Simulation summary

Zn2SnGeN4 (Pc) / PBE+D3(BJ) / calculated smallest direct gap 0.958 eV
Al$_{4}$P$_{3}$As (No. 121), (001) plane strained biaxially by +1% / GW (G₀W₀@PBE) / calculated smallest direct gap 2.137 eV
zinc silicon nitride (ZnSiN$_{2}$) (No. 160), (0001) plane strained biaxially by -2.4% / PBE0@PBE / calculated smallest direct gap 3.064 eV
NaLiH$_{2}$ (No. 123) / HSEsol / calculated smallest direct gap 4.878 eV
BaSrTiSnO$_{6}$ (No. 99) / HSE / calculated smallest direct gap 3.622 eV
BaPSe$_{3}$ (No. 14), uniaxial strain ∥ [001]: +1.6% / GGA-PBE / calculated smallest direct gap 2.198 eV
zincblende indium(III) phosphide / GW (G₀W₀@PBEsol) / calculated smallest direct gap 0.868 eV; vs measured: band gap = 1.3 eV (p-type)
Mg$_{2}$Zn$_{5}$O$_{7}$ (No. 160), pressurized to 16 GPa / HSE / calculated smallest direct gap 2.901 eV
In2GaSe2S (Cm), +2.4% biaxial strain in the (100) plane / HSE06@PBE / calculated smallest direct gap 1.178 eV
beta-quartz silicon dioxide, under biaxial strain of +2.4% in the (0001) plane, other dimensions fixed / LDA / calculated smallest direct gap 5.523 eV; vs measured: unstrained SiO2 (P42/mnm): optical gap = 8.75 eV (single crystal, 290 K, optical absorption threshold)
rock-salt ZnO (Fm-3m), +2% uniaxial strain along [110], other dimensions held / GGA-PBEsol / calculated smallest direct gap 1.958 eV; vs measured: unstrained ZnO (wurtzite, P63mc): band gap = 3.37 eV (bulk)
octalithium stannate (Li$_{8}$SnO$_{6}$) (No. 148) / HSE / calculated smallest direct gap 5.852 eV
HfZr2S6, sheet / HSE06@PBE / calculated smallest direct gap 2.259 eV
In$_{6}$AlGaSe$_{8}$ (No. 38) / HSE06@PBE / calculated smallest direct gap 0.949 eV
macedonite (PTO), (100) plane strained biaxially by +1.2% / GGA-PBE / calculated smallest direct gap 2.313 eV
cubic cesium lead tribromide / HSE06@PBE / calculated smallest direct gap 1.892 eV
HfSnO4 (P-3m1) / r²SCAN / calculated smallest direct gap 2.981 eV
CaMg$_{2}$Bi$_{2}$ (No. 164), uniaxial strain ∥ [11$\bar{2}$0]: -3% / GW (G₀W₀@PBEsol) / calculated smallest direct gap 1.127 eV
lead hafnate (PbHfO$_{3}$) (No. 99) / HSE / calculated smallest direct gap 3.727 eV; vs measured: PbHfO3 (perovskite, Pbam): band gap = 3.4 eV (optical measurement)
Ge$_{2}$Sn$_{3}$SiN$_{8}$ (No. 6), (100) plane strained biaxially by -1.5% / GGA-PBE / calculated smallest direct gap 0.928 eV
InGaAlP3 (P3m1), +0.75% biaxial strain in the (11-20) plane / HSE06@PBE / calculated smallest direct gap 1.936 eV
MgZnO$_{2}$ (No. 156), under biaxial strain of +3.6% in the (0001) plane, other dimensions fixed / GLLB-SC / calculated smallest direct gap 3.667 eV; vs measured: MgZnO2 (alloy, P63mc): band gap = 4.5 eV (film)
CaPbTe$_{2}$ (No. 123) / GLLB-SC / calculated smallest direct gap 1.812 eV
silicon carbide (SiC) (No. 160) / LDA / calculated smallest direct gap 1.692 eV; vs measured: SiC (cubic, F-43m): smallest direct gap = 6.0 eV (300 K)
MgZn3O4 (P3m1), -3% uniaxial strain along [0001], other dimensions held / LDA / calculated smallest direct gap 1.234 eV; vs measured: Mg0.25Zn0.75O (alloy, wurtzite, P63mc): band gap = 3.8 eV (film, 300 K, optical absorption)
In$_{3}$GaSe$_{4}$ (No. 156), uniaxial strain ∥ [1$\bar{1}$00]: +2.4% / r2SCAN+D4 / calculated smallest direct gap 0.567 eV
wurtzite aluminum antimonide / r2SCAN+D3(BJ) / calculated smallest direct gap 1.331 eV; vs measured: AlSb (phase not stated): smallest direct gap = 2.3 eV (0 K, at zone centre)
Hf2SnGeO8 (Immm), at 2.5 GPa / HSE06@PBE / calculated smallest direct gap 3.889 eV
zinc indium selenide (ZnIn$_{2}$Se$_{4}$) (No. 82) / HSE06@PBE / calculated smallest direct gap 1.698 eV; vs measured: smallest direct gap = 1.82 eV (thiogallate, 300 K, optical)
K2Au2I3Br3 (Fmm2) / r²SCAN / calculated smallest direct gap 0.604 eV
HfZrS4 (C2/m), -1% biaxial strain in the (100) plane / PBE+D3(BJ) / calculated smallest direct gap 0.674 eV
Al4TeSeS2 (P3m1, #156), +1.5% uniaxial strain parallel to [1-100] / GW (G₀W₀@PBEsol) / calculated smallest direct gap 1.939 eV